Calculated properties

* NaMg2GaTe4 [Pc]: r2SCAN+rVV10 shear modulus 9 GPa, Young's modulus 26 GPa
* Mg2Y2Si2Te [R-3m, rhombohedral]: r2SCAN+rVV10 calculated least direct gap 0.89 eV
* AlZnLiS3 [P21, monoclinic]: DFT-r2SCAN density 2.75 g/cm³, energy above competing phases 5 meV/atom, cohesive energy 3.89 eV/atom
* NiO [P63mc]: DFT-r2SCAN formation energy -0.86 eV/atom [experiment: NiO (NaCl type, Fm-3m): formation enthalpy -58.4 kcal/mol (298 K)]
* Al8AsP7 [P2/m, monoclinic]: DFT-r2SCAN calculated band gap 1.31 eV
* BaCu2ZrS4 [P2221]: r2SCAN+rVV10 density 4.04 g/cm³, energy above competing phases 120 meV/atom, cohesive energy 4.93 eV/atom
* SF8 (10-14) surface [R-3, rhombohedral]: r2SCAN+rVV10 (remark: perhaps lowered by a distortion) surface energy 0.07 J/m2
* bismuthyl fluoride (BiOF) [Pnma, orthorhombic]: r2SCAN+D4 volume 15.9 Å³/atom [experiment: BiOF (P4/nmm): volume 14.57 Å³/atom (diffraction)]
* TaGaCd2N4 [I-42m, tetragonal]: DFT-r2SCAN density 7.82 g/cm³, energy above competing phases 176 meV/atom, cohesive energy 4.43 eV/atom
* MgCa5Li8Si4N12 (1 1 2) surface [C2/m, monoclinic]: DFT-r2SCAN surface energy 1.13 J/m2
* Sc6SbSe3 [P21/m, monoclinic]: DFT-r2SCAN density 4.66 g/cm³, energy above competing phases 94 meV/atom, cohesive energy 4.71 eV/atom, states at Fermi level 0.61 per eV per atom
* Ca3PN [Pnma, orthorhombic]: DFT-HSE06 calculated least direct gap 2.09 eV
* Pt4Ir2OsNi2Co [P4mm, tetragonal]: DFT-r2SCAN bulk modulus 272 GPa
* IrAsSe [P21], neutral As vacancy: r2SCAN+rVV10 change of the net moment by a vacancy 1 μB
* Ba3GeO [Pnma, orthorhombic], silver substituting for barium (AgBa): a hydrogen-like model (on r2SCAN+rVV10's band mass) (remark: a hydrogen-like estimate) defect's deepest level, from the nearer band edge 0.01 eV, Ag's acceptor level above the valence-band top 0.01 eV
* barium diselenide (BaSe2) [I4/mcm, tetragonal]: r2SCAN+rVV10 volume 31.1 Å³/atom [experiment: BaSe2 (C2/c): volume 33.10 Å³/atom (diffraction)]